Compound  Space group  System  measured  Method  Remark  Result
indium gallium antimonide In2GaSb3  I-4m2  -  -  PET-OMat-S+D3(BJ) (machine-learned potential)  without LO-TO splitting  highest optical phonon frequency at Γ 201 cm-1
fluorite hafnium dihydride  Fm-3m  -  HfH2 (I4/mmm): volume = 8.77 Å³/atom (diffraction)  DFT-r2SCAN  -  volume 8.7 A^3/atom
tin zinc oxide SnZnO2  P3m1  -  -  vdW-DF-C09  -  formation energy -1.27 eV/atom
Sc2LaAlO6  R3  at 6 GPa  -  DFT-PBE  -  volumetric strain -3.563 %
aluminium tantalate  P-4m2  P = 12 GPa  -  r2SCANh  -  computed band gap Eg 4.39 eV
ordered Sn0.2Ge0.4Si0.4  Cm  -  -  MACE-MPA-0 (machine-learned potential)  -  G_VRH 31.65 GPa; Young's modulus E in the Hill approximation 82.11 GPa; isotropic Poisson ratio (VRH) 0.297; hardness (Vickers, empirical estimate) 4.779 GPa; polycrystalline longitudinal sound velocity 4.989 km s⁻¹; transverse sound velocity vt of the polycrystalline aggregate 2.680 km s⁻¹
NiCu5 intermetallic  C2/m  -  -  TPSS  -  computed band gap Eg 0.00 eV
lead hafnium titanium oxide Pb3HfTi2O9  P4mm  -  -  DFT-PBEsol  -  mh* (harmonic average over directions) 0.492 m₀
rutile-type ferrous fluoride  -  -  ordered moment = 4 μB (for Fe, 23 K)  r2SCAN0  -  computed Eg^dir 4.864 eV; maximum spin magnetic moment on a single atom 3.760 μ_B
vanadium hafnium silicide V2HfSi  Fm-3m  uniaxially strained by +2% along [001]  -  DFT (LDA)  doubtful  average DOS within approximately ±0.2 eV of the Fermi level 0.978 states/eV per atom; mean Fermi speed 1.853 10⁵ m/s
ordered W0.5Mo0.5Te2  P-6m2  uniaxially strained by -1.6% along [1-100]  -  rVV10  -  lowest optical phonon frequency at Γ (imaginary shown as negative) 21.77 cm-1
palladium platinum nickel silicide PdPt3Ni4Si8  Pm  P = 5 GPa  -  DFT-PBEsol  -  d_max from Si to its first coordination shell 2.805 Å; volumetric strain -2.513 %
VW4Ge3Si7  Cm  -3.6% biaxial strain in the (100) plane  -  DFT-PBE  -  average DOS within approximately ±0.4 eV of the Fermi level 0.229 states/eV per atom
ordered W0.25Mo0.75N  P3m1  P3m1-ordered, unlike-pair fraction 6%  -  DFT-PBE  -  average DOS within approximately ±0.4 eV of the Fermi level 0.381 states/eV per atom
Cu2Al2Se3Te  C2  -  -  DFT-PBE  -  volume 23.7 A^3/atom
YScIn2N4  Cm  +4.5% shear strain between [001] and [010]  -  GLLB-SC  -  conduction-band effective mass 0.19 m₀
potassium bismuth chromium oxide K2Bi2Cr2O7  C2/m  -  -  PBE+U  -  volume 20.6 A^3/atom
Fe2Co3Pt3 intermetallic  P-4m2  -  -  EAM (force field)  -  volume 12.4 A^3/atom
2H-TaS2  P63/mmc  at 6 GPa  -  r2SCAN+D3(BJ)-ATM  -  lowest optical phonon frequency at Γ (imaginary shown as negative) 27.99 cm-1
ordered In0.25Al0.75P  R3m  -  -  DFT-HSE06  -  computed Eg^dir 2.755 eV
CsKHCl  P4mm  -  -  optB88-vdW  -  lowest optical phonon frequency at Γ (imaginary shown as negative) 33.41 cm-1
ErNiGa  Pnma  -  -  DFT-PBE  -  formation energy -0.66 eV/atom
sulphur  Pm-3m  P = 4.5 GPa  S (Fddd) at ambient pressure: volume = 26.15 Å³/atom (293 K, diffraction)  DFT-PBEsol  -  volume 15.7 A^3/atom
MgCdGe2O4  P4mm  -  -  DFT (LDA)  -  mh* (harmonic average over directions) 1.305 m₀